Computed values

crystal & symmetry & system & functional & remark & result & measured \\
\hline
cobalt monophosphide & Pnma & - & r2SCAN+D3 & - & a-axis length 4.978 Å; unit-cell edge length b 3.241 Å; lattice parameter c 5.510 Å & a = 5.08, b = 3.28, c = 5.59 Å (powder X-ray diffraction, on the paper's own axes) \\
BeAl2O4 & Pnma & - & HSE06 & - & theoretical E_gap 8.38 eV & band gap = 9.0 eV (single crystal, 300 K, estimate from VUV reflection and luminescence excitation spectra) \\
MgZn2-type Fe2Sc & - & - & B3LYP & - & atomic volume 15.6 Å³ per atom & Fe2Sc (Fd-3m): volume = 14.53 Å³/atom (diffraction) \\
alpha-arsenic telluride & - & - & PBEsol & - & polycrystalline shear modulus G 22.6 GPa; orientation-averaged Young's modulus 54.6 GPa; ν_iso 0.207; c11 47.9 GPa; c12 9.7 GPa; c13 10.8 GPa & - \\
La3CuGeSe7 & P63 & - & PBEsol & - & a-axis length 10.631 Å; lattice parameter c 6.080 Å & a = 10.62 Å (hexagonal) \\
half-Heusler HfNiSn & F-43m & - & revPBE & - & theoretical E_gap 0.38 eV & band gap = 0.49 eV (roughly, above 200 K, from the activation of conduction, on a single crystal) \\
CsHoZnTe3 & Cmcm & - & vdW-DF2 & - & a-axis length 4.565 Å; unit-cell edge length b 17.239 Å; lattice parameter c 12.023 Å & a = 4.376, b = 16.721, c = 11.582 Å (153 K, X-ray diffraction, on the paper's own axes) \\
CdI2-type vanadium(II) chloride & P-3m1 & - & HSE06 & - & atomic volume 25.4 Å³ per atom & - \\
rock-salt hafnium nitride & - & - & revPBE+D3 & - & a-axis length 4.508 Å & a = 4.525 Å (rock-salt) \\
δ-SnAu & - & - & PBEsol & - & atomic volume 22.6 Å³ per atom & volume = 22.35 Å³/atom (diffraction) \\
Sn3HgCs2S8 & P2_12_12_1 & - & vdW-DF-cx & - & atomic volume 29.8 Å³ per atom & volume = 30.25 Å³/atom (293 K, diffraction) \\
antifluorite sodium selenide & Fm-3m & on the r2SCAN+rVV10 structure & G0W0@r2SCAN & - & theoretical minimum vertical gap between the valence and conduction bands 4.23 eV & - \\
Hg3Bi2S2Cl8 & C2/m & - & r2SCAN, corrected for spin-orbit coupling & - & ΔE_f -0.83 eV atom⁻¹ & - \\
Heusler Ru2MnSi & Fm-3m & - & PBEsol & - & a-axis length 5.845 Å & a = 5.887 Å (L21, 298 K) \\
mercuric sulfate & Pmn2_1 & - & B3LYP & - & theoretical E_gap 3.31 eV & band gap = 4.13 eV (298 K, UV-Vis-NIR transmittance) \\
orthorhombic strontium bismuth niobate & - & - & SCAN & - & ΔE_f -2.45 eV atom⁻¹ & - \\
LuCd4O10B3 & Cm & - & r2SCANh & - & theoretical minimum vertical gap between the valence and conduction bands 3.67 eV & - \\
Co3Nb & P6_3mc & on the r2SCAN structure & RPA & - & atomisation energy per atom 4.98 eV atom⁻¹ & - \\
FeB-type lanthanum monosilicide & - & - & LDA & - & atomic volume 24.2 Å³ per atom & volume = 25.16 Å³/atom (diffraction) \\
Sn3ZnCs2Se8 & P2_12_12_1 & - & HSE06, corrected for spin-orbit coupling & it relaxed far from the starting structure & theoretical E_gap 2.30 eV & band gap = 2.12 eV (orthorhombic) \\
alpha-lithium iridate & C2/m & - & revPBE+D3 & without LO-TO splitting & highest-frequency Γ mode without LO–TO splitting 627 cm⁻¹ & highest zone-centre phonon = 640 cm⁻¹ (powder, micro-Raman) \\
monoclinic dicopper tin trisulfide & - & - & r2SCAN & - & ΔE_f -0.42 eV atom⁻¹ & formation enthalpy = -263.8 kJ/mol (powder, measured enthalpy of 2CuS + SnS reaction) \\
cubic potassium cobalt fluoride & - & - & r2SCAN+D4 & - & ΔE_f -2.63 eV atom⁻¹ & - \\
C16 NiZr2 & I4/mcm & - & BEEF-vdW & - & net magnetization 0.00 μB per atom & - \\